First-principles data

FeP2SrV (space group I-4m2, No. 119) by PBEsol => volume 17.0 Å³ per atom
KMn2H7 (space group Cmmm) by r²SCAN+rVV10 => magnetic moment 0.74 μB per atom
CCuNO (space group Cmcm, No. 63), at p = 8 GPa by r²SCAN+D3(BJ) => hole mass (harmonic mean over directions) 0.832 m_e
4H-CGe, -1.5% axial strain in the [0001] direction by HSE06 => calculated band gap 2.94 eV
Ge (space group C2/m, No. 12) by GFN1-xTB (tight binding) => volume 25.2 Å³ per atom; vs experiment: Ge (Fd-3m): volume 22.63 Å³/atom (diffraction)
Y3RuSn3Ge2 (space group P-62m), +1.5% uniaxial strain along [1-100] by HSE06 => volume 22.2 Å³ per atom
Ni7Rh (space group Fm-3m, No. 225) by PBEsol+DMFT => largest lasting moment of a d shell in the paramagnet 0.415 μB, largest instantaneous moment of a d shell 1.222 μB, mass enhancement of the quasiparticles 2.096
Cd2Mg2S3Se (space group Pmm2, No. 25) by TASK => calculated band gap 3.57 eV
CaIO6Tl (space group P312, No. 149) by HSE06 => bulk modulus 92 GPa
HfPtS2Se2 (space group Cm, No. 8) by optB88-vdW => shear modulus (Hill average) 15.79 GPa, Young's modulus (Hill average) 41.58 GPa, Poisson's ratio (Hill average) 0.317
Cl3FK2V (space group Immm, No. 71), AFM, alternating (110) planes by optB88-vdW => calculated band gap 1.03 eV
GeBi2Se2Te2 (space group R-3m), at 2 GPa by r²SCAN => change in volume -4.368 %
Al3Co2Hf3Rh (space group P-62m, No. 189) by MACE-MPA-0 (machine-learned potential) => formation energy -0.66 eV per atom
GeNi2SiSr2 (space group P4mm, No. 99) by vdW-DF2 (remark: doubtful: it includes the strain energy of another functional's geometry) => formation energy -0.40 eV per atom
Al4Mo (space group I4/m, No. 87) by PBEsol+DMFT => largest lasting moment of a d shell in the paramagnet 0.194 μB, largest instantaneous moment of a d shell 1.714 μB, mass enhancement of the quasiparticles 1.099
Fe2NNiPt (space group P4/mmm, No. 123) by PBEsol => orbital moment of the most magnetic element 0.033 μB, Poisson's ratio (Hill average) 0.320, longitudinal speed of sound in a polycrystal 5.727 km/s, transverse speed of sound in a polycrystal 2.946 km/s, elastic Debye temperature 443.0 K
As3CrS2Se6 (space group C2/m, No. 12) by rev-vdW-DF2 => volume 22.0 Å³ per atom
GeNbRu (space group P-6m2, No. 187) by HSE06 => formation energy -0.53 eV per atom
BaGe2PdRh (space group F222, No. 22), F222 ordered phase by MACE-MPA-0 (machine-learned potential) => bulk modulus 60 GPa
AsAuKLi (space group R3m, No. 160), lattice fixed to that of KLiTlAs by LDA => density of states within about 0.2 eV of the Fermi level 0.157 states/eV per atom, mean Fermi velocity 5.036 10⁵ m/s
S5Se3Ta4 (space group R3m, No. 160) by rVV10 => bulk modulus 44 GPa
As4Br2O6Sr (space group I4/mmm, No. 139) by AM05 => calculated band gap 0.00 eV
Hf3Se4Te2 (space group C2/m) by rev-vdW-DF2 => calculated band gap 0.00 eV
MnPt2Sb (space group I4/mmm, No. 139) by SevenNet-0 (machine-learned potential) (remark: doubtful: it relaxed to a cell whose proportions differ from the given one's by over 8%) => formation energy -0.22 eV per atom
PtSe2 (space group Pa-3, No. 205) by r²SCAN+rVV10 => volume 19.6 Å³ per atom; vs experiment: PtSe2 (P-3m1): volume 20.18 Å³/atom (diffraction)
B3N3P2Sb2 (space group R3m, No. 160) by r²SCAN+rVV10 => volume 12.0 Å³ per atom
S4Sb3 (space group C2/m, No. 12) by rev-vdW-DF2 => volume 24.3 Å³ per atom
FeNi2Se4 (space group C2/m), spins parallel by PBEsol => density of states within about 0.4 eV of the Fermi level 0.786 states/eV per atom, spin polarisation near the Fermi level -14.31 %, largest spin moment on one atom 0.660 μB
CrN4NbV2 (space group R3m, No. 160) by MACE-MPA-0 (machine-learned potential) => volume 9.1 Å³ per atom
C3Zr4 (space group R-3m, No. 166) by mBEEF => density of states within about 0.2 eV of the Fermi level 0.336 states/eV per atom
AlGa2Sb3 (space group Cm, No. 8) by r²SCAN => hole mass (harmonic mean over directions) 0.098 m_e
C6H8N2 (space group P21/c, No. 14) by HSE06+D3 => volume 8.9 Å³ per atom; vs experiment: volume 9.28 Å³/atom (183 K, diffraction)